Calculated properties

## hexagonal Co$_{3}$Ru(11-20) surface (space group P-6m2, no. 187), 7.7 Å film
MACE-MPA-0 (machine-learned potential) results
γ$_{surf}$: 2.5 J/m²

## Ba4GaO (space group Pmn21)
HSE06 results
D(E) averaged from about 0.4 eV below to about 0.4 eV above E$_{F}$: 0.729 states/eV per atom

## hexagonal C$_{2}$CuSbSc$_{4}$ (space group P-6m2, no. 187), point defect In$_\text{Sb}$, 1 in 4
PET-OMAD-S (machine-learned potential) results
energy of substitution: 0.4 eV

## rhombohedral C$_{4}$MoTi$_{6}$V (space group R3m, no. 160), point defect Vac$_\text{C}^{×}$ (next to 1 Mo, 4 Ti and 1 V), 24-atom cell, from the pure elements
PET-OMat-S (machine-learned potential) results
E$_{form}$: 2.5 eV

## orthorhombic BeTe$_{2}$Zn (space group Pna2$_{1}$, no. 33)
PBEsol results
remark: doubtful
CBM effective mass: 0.29 mₑ

## tetragonal Pt$_{9}$Ti$_{2}$Zn (space group P4/mmm, no. 123), point defect V$_\text{Pt}^{×}$ (site 1 of 4), 24-atom cell, from the pure elements
r2SCAN results
E$_{form}$: 1.7 eV

## tetragonal Al$_{5}$MgSc$_{4}$(1 0 1) surface (space group P4/mmm, no. 123), 12.5 Å film
PBEsol results
workfunction: 3.6 eV

## tetragonal CoRuScZr (space group P4mm, no. 99)
PBEsol results
D(E) averaged from about 0.4 eV below to about 0.4 eV above E$_{F}$: 0.501 states/eV per atom
largest local magnetic moment (spin contribution): 0.000 μ_B

## trigonal CoNiP$_{4}$W$_{2}$ (space group P-3m1, no. 164)
r2SCAN results
lattice constant a: 3.310 Å
unit cell dimension c: 11.15 Å

## CsPb2Cl5 (space group Immm), (100) surface, 10.8 Å film
HLE16 results
computed bandgap: 4.2 eV
observed: bulk CsPb2Cl5 (I4/mcm): optical gap = 4.46 eV (powder, diffuse reflectance onset)

## HgZnSe2 (space group P-4m2), As substituting for Se, 1 in 16
HSE06 results
remark: doubtful: it includes the strain energy of another functional's geometry
energy of substitution: 2.0 eV

## rhombohedral CGeSi$_{3}$ (space group R-3m, no. 166)
PBEsol results
V/N: 17 Å^3/atom

## rhombohedral AgCo (space group R-3m, no. 166), point defect Mn$_\text{Co}$, 1 in 16
PBEsol results
lattice constant a: 2.676 Å
unit cell dimension c: 13.36 Å
mean dopant–neighbour distance over the 12 closest atoms: 2.736 Å
change in average atomic volume: 0.667 %

## monoclinic AsBi$_{2}$La$_{4}$N$_{2}$ (space group C2/m, no. 12)
r2SCAN results
remark: doubtful
D(E) averaged from about 0.2 eV below to about 0.2 eV above E$_{F}$: 0.265 states/eV per atom

## tetragonal CoFePt$_{2}$(1 0 0) surface (space group I4/mmm, no. 139), 5.7 Å film
HSE06 results
magnetic moment per atom: 1.7 μB per atom

## tetragonal NiRh$_{2}$Ta(1 0 0) surface (space group I4/mmm, no. 139), 7.7 Å film
LDA (VWN) results
D(E) averaged from about 0.2 eV below to about 0.2 eV above E$_{F}$: 0.893 states/eV per atom